First-principles data

When MgGeO3 (R32, no. 155) is calculated with DFT-LDA (remark: without LO-TO splitting), the maximum zone-center phonon frequency (no LO-TO splitting) is 721 cm⁻¹. Experimentally, MgGeO3 (R-3) has a highest zone-centre phonon of 719 cm⁻¹ (powder, 293 K, Raman spectroscopy).
When ZnGa4As4S (R3m, no. 160) is calculated with r2SCAN meta-GGA, the volume is 22.2 Å³/atom.
When CuSn2GaO4 (C2/m, no. 12) is calculated with r2SCAN meta-GGA, the volume is 14.0 Å³/atom.
We ran AM05 on Cr2InB2 (Cmmm, no. 65) ([010] axis strained uniaxially by +1.5%) and found that its average DOS within approximately ±0.2 eV of the Fermi level is 0.719 states/eV per atom.
We ran DFT (PBEsol) on ZrPb (Cmcm, no. 63) and found that its average DOS within approximately ±0.2 eV of the Fermi level is 0.570 states/eV per atom.
When Ta2NbVS8 (Pmm2, no. 25) is calculated with r2SCAN+D3(BJ), the formation energy is -1.24 eV atom⁻¹.
We ran r2SCAN+D3(BJ)-ATM on AgGaSe2O8 (C2/m, no. 12) (-3% (001) biaxial strain, out-of-plane dimension fixed) and found that its static dielectric constant is 8.2.
When Au2PdIn (I-4m2) is calculated with SevenNet-0 (machine-learned potential), the lowest optical-branch frequency at the BZ center (negative for an imaginary mode) is 60.88 cm⁻¹.
We ran AM05 on LuCoIn5 (P4/mmm, no. 123) and found that its formation energy is -0.24 eV atom⁻¹.
We ran BEEF-vdW on ScGa3Se4Te2 (C2, no. 5) (remark: doubtful: the cell and its end members may not have kept one structure) and found that its alloy formation enthalpy from the Immm parent compounds Sc2Se2Te and Ga2Se2Te is 50.73 meV atom⁻¹.
When Si3Ge2Sn (I-4m2) (+1.2% uniaxial strain along [001]) is calculated with PBEsol on HSE06 bands with spin–orbit coupling, the μ_h (300 K, directional average) is 4499 cm²/(V s), the hole mobility parallel to the applied stress at 300 K is 4316 cm²/(V s) and the average hole mobility perpendicular to the stress at 300 K is 4591 cm²/(V s).
We ran PET-OMAD-S (machine-learned potential) on MgCdRh2N2 (P4/mmm, no. 123) and found that its elastic stiffness constant C44 is 46.64 GPa, its Voigt-Reuss-Hill Poisson ratio ν_VRH is 0.370, its aggregate compressional wave velocity V_P is 5.137 km s⁻¹, its S-wave velocity of the polycrystalline material is 2.333 km s⁻¹ and its Debye temperature from elastic wave velocities is 332.2 K.
We ran PET-MAD-S 1.6 (machine-learned potential) on In3AlPSb3 (Amm2, no. 38) and found that its bulk modulus K is 48 GPa.
We ran vdW-DF2 on Kr (Pm-3n, no. 223) and found that its lowest optical-branch frequency at the BZ center (negative for an imaginary mode) is 18.58 cm⁻¹.
When B2NP (P-4m2, no. 115) (biaxially strained by +2.4% in the (110) plane) is calculated with HSEsol, the calculated bandgap is 1.73 eV.
When Cu4PtAl5 (P4/mmm, no. 123) is calculated with HSE06 hybrid DFT, the average DOS within approximately ±0.2 eV of the Fermi level is 0.187 states/eV per atom.
When Fe2CoSn (F-43m, no. 216) is calculated with r2SCAN meta-GGA (remark: without LO-TO splitting), the maximum zone-center phonon frequency (no LO-TO splitting) is 248 cm⁻¹.
We ran DFT (PBEsol) on Li2TaNbSe6 (R3, no. 146) and found that its volume is 21.4 Å³/atom.
We ran PET-OMat-S (machine-learned potential) on NiAs-type AlAs ([0001] axis strained uniaxially by +2%) (remark: without LO-TO splitting) and found that its maximum zone-center phonon frequency (no LO-TO splitting) is 299 cm⁻¹. Experimentally, unstrained AlAs (zinc blende, F-43m) has a highest zone-centre phonon of 363 cm⁻¹ (Raman).
When Tl2S (P-3m1, no. 164) is calculated with MS2, the calculated bandgap is 0.00 eV. As measured, Tl2S (R-3) has a band gap of 1.0 eV (approximate).
When ordered Cd0.2Hg0.8Te (Imm2, no. 44) is calculated with r2SCAN meta-GGA, the lowest optical-branch frequency at the BZ center (negative for an imaginary mode) is 16.45 cm⁻¹.
We ran r2SCAN meta-GGA on ordered Mg0.25Zn0.75S (P-43m, no. 215) and found that its calculated smallest valence-to-conduction band gap at the same k-point is 2.941 eV. Experiment gives Mg0.25Zn0.75S (alloy, P63mc) a band gap of 3.95 eV (film, 300 K, optical transmission).
We ran r2SCAN meta-GGA on TlBiF4 (R-3m) and found that its formation energy is -2.35 eV atom⁻¹.
When TaRhAuMn (I-4m2) is calculated with PBEsol+SOC, the average DOS within approximately ±0.4 eV of the Fermi level is 0.635 states/eV per atom, the largest local magnetic moment (spin contribution) is 2.844 μB and the magnitude of the largest atomic orbital magnetic moment is 0.055 μB.
When MgGa2TeSe3 (P1, no. 1) is calculated with rev-vdW-DF2, the hole effective mass (harmonic mean over directions) is 0.342 m_0.
When CoPt3 (R-3m, no. 166) is calculated with HSE06 hybrid DFT, the calculated bandgap is 0.00 eV.
When Y2ScInN4 (P4/mmm, no. 123) is calculated with M06-2X (remark: doubtful), the calculated bandgap is 3.92 eV.
When SiO2 (P6322, no. 182) is calculated with TPSSh, the calculated bandgap is 6.83 eV. Experiment gives SiO2 (quartz, P3121) a band gap of 9.0 eV (approximate).
We ran DFT (PBEsol) on Ba2IrO4 (I4/mmm, no. 139) (biaxially strained by -0.5% in the (110) plane) and found that its volume is 14.9 Å³/atom.
When MgPdF6 (Fm-3m, no. 225) is calculated with HLE17, the CBM effective mass is 1.34 m_0.
When Rb2Mg2SbBi (P4mm, no. 99) is calculated with DFT (PBEsol), the elastic stiffness constant C13 is 12.26 GPa, the elastic stiffness constant C33 is 29.68 GPa, the elastic stiffness constant C44 is 9.32 GPa, the Voigt-Reuss-Hill Poisson ratio ν_VRH is 0.241, the aggregate compressional wave velocity V_P is 2.941 km s⁻¹ and the S-wave velocity of the polycrystalline material is 1.717 km s⁻¹.
We ran LDA+SOC on MoN2F4 (P-1, no. 2) (ε = +1.6% along [100], all other strain components zero) and found that its largest local magnetic moment (spin contribution) is 1.648 μB and its magnitude of the largest atomic orbital magnetic moment is 0.178 μB.